{"compound": "2H-Si0.5Ge0.5", "method": "TPSS", "cell volume per atom [Å^3/atom]": 22}
{"compound": "Ga2AlAsP2", "space_group": "C2221", "method": "PET-MAD-S 1.6 (machine-learned potential)", "cell volume per atom [Å^3/atom]": 21}
{"compound": "cubic K3ScF6", "method": "DFT-r2SCAN", "cell volume per atom [Å^3/atom]": 18}
{"compound": "CdSnGeO5", "space_group": "C2/c", "method": "SevenNet-l3i5 (machine-learned potential)", "cell volume per atom [Å^3/atom]": 13}
{"compound": "BaAlCuS3", "space_group": "Cmcm", "method": "DFT-PBEsol", "cell volume per atom [Å^3/atom]": 19}
{"compound": "Ba2UP2O10", "space_group": "C2/m", "method": "r2SCAN+D3(BJ)-ATM", "cell volume per atom [Å^3/atom]": 15, "lab value": "volume 15.35 Å³/atom (293 K, diffraction)"}
{"compound": "ScTiHfN", "space_group": "P-3m1", "method": "DFT-HSE06", "cell volume per atom [Å^3/atom]": 16}
{"compound": "Cu3Au-type Ni3Pt", "method": "DFT-r2SCAN", "cell volume per atom [Å^3/atom]": 12}
{"compound": "Sc4Se3Te3", "space_group": "R-3m", "system": "+0.75% biaxial strain in the (0001) plane", "method": "HSE06+D3", "cell volume per atom [Å^3/atom]": 28}
{"compound": "Ti2Ta2CoAl7", "space_group": "Imm2", "system": "(001) in-plane biaxial strain of -0.5%", "method": "DFT-PBEsol", "cell volume per atom [Å^3/atom]": 15}
{"compound": "zirconium monosulfide", "space_group": "P4/nmm", "system": "(110) in-plane biaxial strain of -3%", "method": "PET-MAD-S 1.6 (machine-learned potential)", "remark": "doubtful: it relaxed to a cell whose proportions differ from the given one's by over 8%", "cell volume per atom [Å^3/atom]": 18, "lab value": "unstrained ZrS (P4/nmm): volume 19.88 Å³/atom (diffraction)"}
{"compound": "Fe8Al3", "space_group": "R-3m", "system": "NM calculation", "method": "OFR2", "cell volume per atom [Å^3/atom]": 11}
{"compound": "MoCo7", "space_group": "P-6m2", "method": "DFT (LDA)", "cell volume per atom [Å^3/atom]": 10}
{"compound": "InPd6Te", "space_group": "P4/mmm", "system": "+2% uniaxial strain along [110]", "method": "r2SCAN+SOC", "cell volume per atom [Å^3/atom]": 16}
{"compound": "Nb2Rh2TlSb", "space_group": "I-42d", "method": "DFT-r2SCAN", "cell volume per atom [Å^3/atom]": 20}
{"compound": "AlInGa2PSb3", "space_group": "P1", "system": "ordered P1 structure with 83% unlike-atom pairs", "method": "DFT (LDA)", "cell volume per atom [Å^3/atom]": 27}